Calculated properties

At the HSE06 hybrid DFT level, I$_2$OTa (C2/m, No. 12) shows a calculated bandgap energy of 1.67 eV. According to r2SCAN+rVV10, sodium hexafluoroantimonate (Fm$\bar{3}$m, No. 225) has a V/N of 17.6 A^3/atom. Experiment gives NaSbF6 (Fm-3m) a volume of 17.13 Å³/atom (diffraction). At the r2SCAN meta-GGA level, a neutral vacant oxygen site in ordered Mg$_{0.75}$Zn$_{0.25}$O (Pm$\bar{3}$m, No. 221) (O-rich regime) shows a defect formation enthalpy ΔH$_f$ of 6.11 eV. According to r2SCANh, Hg$_4$Mg$_4$NP$_{15}$Si$_8$ (P1, No. 1) has a net magnetization of 0.00 μ_B/atom. According to r2SCAN meta-GGA, Ga$_3$Ti$_5$Zn (P6$_3$/mcm, No. 193) has a density ρ of 6.01 g/cm^3, a decomposition energy (negative if stable) of 15 meV per atom, a cohesive energy of 4.17 eV per atom and a D(E$_F$) of 0.66 per eV per atom. According to r2SCAN meta-GGA, CHf$_2$ (Fd$\bar{3}$m, No. 227) (nonmagnetic calculation) has an E$_{form}$ of -0.77 eV per atom. According to DD-r2SCANH with spin-orbit coupling, stannite Cu2ZnSiS4 (I-42m) has a difference between the lowest direct and fundamental band gaps (E$_{dir}$ − E$_g$) in DD-r2SCANH of 0.00 eV. According to r2SCAN, against HSE06's band edges, the cobalt interstitial in Ag$_2$GeMgO$_4$ (I$\bar{4}$, No. 82) has a depth of the defect's deepest level from the nearer band edge of 0.76 eV. At the HSE06 hybrid DFT level, ScInSe2 (R-3m) shows a calculated minimum vertical gap between the valence and conduction bands of 1.46 eV and a calculated band gap with SOC of 0.46 eV. At the r2SCAN meta-GGA level, Lu$_2$N$_2$Pt (I4/mmm, No. 139) shows an E$_{form}$ of -1.63 eV per atom. According to r2SCAN meta-GGA, BiGaSn$_2$ (I$\bar{4}$2d, No. 122) has an E$_{form}$ of 0.04 eV per atom. At the r2SCAN+rVV10 level, OsMo7Se16 (P1) shows a V/N of 20.7 A^3/atom. According to r2SCAN meta-GGA, calcium tellurate (Pbcn, No. 60) has an E$_{form}$ of -1.99 eV per atom. At the r2SCAN meta-GGA level, a neutral S vacancy in LaIn3S6 (P21/m) shows a vacancy-induced change in total magnetic moment of 0.00 μ_B. At the r2SCAN meta-GGA level, ordered Sc$_{0.5}$Al$_{0.5}$N (210) (Pna2$_1$, No. 33) shows a surface energy of 1.89 J m⁻². According to r2SCAN meta-GGA, Ca$_7$N$_9$NbSi$_2$ (P$\bar{1}$, No. 2) has a V/N of 13.8 A^3/atom. According to HSE06 hybrid DFT, Ag$_8$Ga$_7$MoO$_{16}$ (R$\bar{3}$m, No. 166) has an E$_{form}$ of -1.25 eV per atom. At the DD-r2SCANH with spin-orbit coupling level, As$_2$O$_6$Sr (P$\bar{3}$1m, No. 162) shows a difference between the lowest direct and fundamental band gaps (E$_{dir}$ − E$_g$) in DD-r2SCANH of 0.26 eV. According to r2SCAN+rVV10, Ge$_5$Se$_7$ (10$\bar{1}$) (C2/m, No. 12) has a surface energy of 0.24 J m⁻². According to r2SCAN+rVV10, Ca$_3$O$_7$Ti$_2$ (I4/mmm, No. 139) has a bulk modulus B of 171 GPa. According to the study of adsorption in BEEF-vdW (on RPBE's structures), the (100) surface of Zr4V4Ni3Ru (Amm2) has a BEEF-vdW ensemble standard deviation of the CO adsorption energy of 0.22 eV. At the r2SCAN meta-GGA level, InPdSm (11$\bar{2}$1) (P$\bar{6}$2m, No. 189) shows a non-dissociative H$_2$S adsorption energy with the r2SCAN functional of -0.72 eV. At the r2SCAN+U+rVV10 level, AgCuF$_3$ (001) (P2$_1$/c, No. 14) shows a surface energy of 0.59 J m⁻². At the the study of a defect in DD-RSH-CAM (with r2SCAN+rVV10's lattice and size correction) level, the lithium interstitial in tetraarsenic triselenide (Pnma, No. 62) shows a donor ionisation energy E$_C$ − E$_D$ calculated with DD-RSH-CAM of 0.60 eV, a DD-RSH-CAM acceptor ionisation energy of the defect, measured from the valence band edge of 2.37 eV and a deepest defect level from the nearest band edge (DD-RSH-CAM) of 0.60 eV.